[MACE-MPA-0 (machine-learned potential)] CuNi3In2 (P-6m2) (remark: without LO-TO splitting): highest zone-center phonon = 238 cm⁻¹
[GGA-PBE] intermetallic TiCoAl₂ (Fm3̄m), constrained to the FeCoAl₂ lattice: mean distance to the nearest neighbour = 2.476 Å, mean distance from the Ti site to its 8 nearest neighbours = 2.476 Å
[PBEsol+D3] CaSrO4 (C2/m) (remark: doubtful): electron effective mass = 1.36 electron masses
[GGA-PBEsol] vanadium oxide VO₂ (Imma), nonmagnetic calculation: calculated band gap = 0.00 eV; vs measured: VO2 (monoclinic): band gap 0.6 eV (semiconducting phase, approximate value)
[GGA-PBE] ZrSnS4 (Imma), on the lattice of TiSnS4: mean distance to the nearest neighbour = 2.553 Å, mean distance from the Zr site to its 6 nearest neighbours = 2.559 Å
[GGA-PBE] zinc-blende GeSi: formation energy = 0.03 eV per atom
[GGA-PBE] tin molybdenum selenide SnMoSe₄, 2D sheet, in-plane uniaxial ε = +1.6%, ⊥ shortest lattice translation (remark: doubtful): energy relative to the unstrained cell = 1.309 meV/atom
[r²SCAN+rVV10] Ge₃O₉TiZr₂ (Amm2) (remark: doubtful): electron effective mass = 2.10 electron masses
[GGA-PBE] molybdenum tungsten sulfide MoWS₄ (P2₁/c), at 5 GPa: lattice constant a = 5.869 Å, lattice constant b = 5.869 Å, lattice constant c = 5.859 Å, density = 6.717 g/cm³, mean distance to the nearest neighbour = 2.393 Å, mean distance from the Mo site to its 6 nearest neighbours = 2.425 Å
[GGA-PBEsol] CaAuAs (P63/mmc), -1% biaxial strain in the (10-10) plane: energy relative to the unstrained cell = 1.606 meV/atom, mean in-plane stress, positive in tension = -1.152 GPa
[GGA-PBEsol] magnesium copper oxide MgCuO₂ (P6̄m2), P3m1 ordering, 50% unlike pairs: density of states within about 0.4 eV of the Fermi level = 0.418 states/eV per atom, energy relative to the P3m1 order with 25% unlike pairs = -90.65 meV/atom
[GGA-PBEsol] Ge₅N₈Si (R3̄m): calculated band gap = 2.13 eV
[GGA-PBE] sodium lithium vanadium oxide NaLiV₂O₄ (P3̄m1) (remark: doubtful): mean electronic relative permittivity = 10.76, long-wavelength refractive index (mean over directions) = 3.280
[PET-MAD-S 1.6 (machine-learned potential)] C15 Au₂Na: volume = 20.3 Å³ per atom; vs measured: volume 20.16 Å³/atom (diffraction)
[DFT-LDA] α-Fe2O3 (R-3c), no spin (remark: doubtful: it includes the strain energy of another functional's geometry): energy relative to the ferromagnetic start = -658.0 meV per Fe atom
[DFT-LDA] Ge₅Si₄Sn (I4̄), ε = +1.6% along [001], all other strain components zero: calculated smallest direct gap = 1.118 eV
[GFN1-xTB (tight binding)] GeSi₃ (Pm), (001) plane strained biaxially by -4.5%: volume = 21.2 Å³ per atom
[GFN1-xTB (tight binding)] diamond-cubic Ge, at 2.5 GPa: volume = 23.6 Å³ per atom; vs measured: Ge (Fd-3m) at ambient pressure: volume 22.64 Å³/atom (298 K, diffraction)
[MACE-MPA-0+D3(BJ) (machine-learned potential)] Hf₂O₇Y₂ pyrochlore, (001) plane strained biaxially by -1%: volume = 12.9 Å³ per atom
[r²SCAN+rVV10] Ge₂Sc₂Te₅ (P3̄m1): lowest optical phonon at the zone centre (negative if imaginary) = -28.77 cm⁻¹
[r²SCAN] Al₂AsSb (F4̄3m), (001) plane strained biaxially by -1.5%: calculated band gap = 0.93 eV
[PW91] BiPd (P63/mmc), +0.8% uniaxial strain along [1-100]: density of states within about 0.2 eV of the Fermi level = 0.498 states/eV per atom, mean Fermi velocity = 8.455 10⁵ m/s, energy relative to the unstrained cell = 0.158 meV/atom, uniaxial stress, positive in tension = 0.276 GPa
[WC] sodium manganese cobalt arsenide Na₂MnCoAs₂ (P4̄m2) (remark: doubtful): density of states within about 0.2 eV of the Fermi level = 0.623 states/eV per atom, spin polarisation near the Fermi level = 12.91 %, largest spin moment on one atom = 2.693 μB
[GGA-PBEsol] hafnium vanadium nitride HfV₃N₄ (R3̄m): density of states within about 0.2 eV of the Fermi level = 0.701 states/eV per atom